Simulation summary

Q: What does PET-OMAD-S (machine-learned potential) give for CaLaNiCu (Amm2) ([001] axis strained uniaxially by -1.5%) (remark: doubtful: it relaxed to a cell whose proportions differ from the given one's by over 8%)?
A: The volume is 21.9 Å³ per atom.

Q: What does PBEsol give for ordered In₀.₅Al₀.₅As₀.₅Sb₀.₅ (Pmm2) (-1.2% biaxial strain parallel to (100))?
A: The volume is 28.0 Å³ per atom.

Q: What does HSE06 give for ordered RbLi₂P₀.₅Sb₀.₅ (Pmm2)?
A: The volume is 26.4 Å³ per atom.

Q: What does r²SCAN give for BaMgAlSn₂ (I4̄m2)?
A: The volume is 28.5 Å³ per atom.

Task: estimate the BEEF-vdW result for geikielite (magnesium titanium trioxide) (+2% biaxial strain parallel to (112̄0)).
Answer: volume 10.9 Å³ per atom
Measurements on unstrained MgTiO3 (R-3) find a volume of 10.25 Å³/atom (diffraction).

Task: estimate the PBEsol result for MoPt3 (Pmmn) (-1.6% biaxial strain in the (100) plane).
Answer: volume 14.7 Å³ per atom

Q: What does PET-MAD-S 1.6 (machine-learned potential) give for ordered Zn₀.₆Hg₀.₄Te (R3m)?
A: The volume is 31.2 Å³ per atom.

Q: What does PBEsol+D3(BJ) give for MgCu₂GeTe₄ (I4̄2m)?
A: The volume is 26.9 Å³ per atom.

Q: What does r²SCAN give for InGa₃Al₂As₆ (Pmm2)?
A: The volume is 23.7 Å³ per atom.

Q: What does PBEsol+D3(BJ) give for InGa2AlP4 (P-42m)?
A: The volume is 21.2 Å³ per atom.

Q: What does MS-PBEl give for Mg₃Sc₃Rh₂ (P6̄2m)?
A: The volume is 20.2 Å³ per atom.

Q: What does r²SCAN give for MgLaAg₂Al (I4̄m2)?
A: The volume is 22.7 Å³ per atom.

Task: estimate the PET-OMat-S (machine-learned potential) result for Ga₃Sn (Pm3̄m).
Answer: volume 21.6 Å³ per atom

Task: estimate the PBEsol result for ordered AgIn₀.₅Ga₀.₅S₂ (I4̄).
Answer: volume 22.4 Å³ per atom

Task: estimate the PBEsol result for HfNbMo₂ (Fm3̄m).
Answer: volume 16.9 Å³ per atom

Q: What does LDA give for ordered Mg₀.₂₅Cd₀.₇₅S₀.₇₅Se₀.₂₅ (P3m1) (under 1 GPa)?
A: The volume is 23.8 Å³ per atom.

Task: estimate the r²SCAN+SOC result for ordered Zr₀.₅Ti₀.₅CuSi₂ (P4mm).
Answer: volume 14.5 Å³ per atom

Q: What does PBEsol give for ordered PbSnSe₁.₅Te₀.₅ (Cm)?
A: The volume is 28.5 Å³ per atom.

Task: estimate the TM result for cubic titanium trialuminide.
Answer: volume 15.3 Å³ per atom

Q: What does PBEsol give for MgCdPd₃Si (R3m)?
A: The volume is 15.9 Å³ per atom.

Task: estimate the HSE03 result for Cu₃Au₃Ga₂ (Fmmm) (remark: doubtful: it relaxed to a cell whose proportions differ from the given one's by over 8%).
Answer: volume 15.1 Å³ per atom

Q: What does optB88-vdW give for Rb₂PbZnF₆ (Fm3̄m)?
A: The volume is 18.0 Å³ per atom.

Task: estimate the PBEsol result for Al4As3Sb (Pmm2) (at 6 GPa).
Answer: volume 22.6 Å³ per atom

Task: estimate the HISS result for ZrSnO₄ (Cmmm).
Answer: volume 12.2 Å³ per atom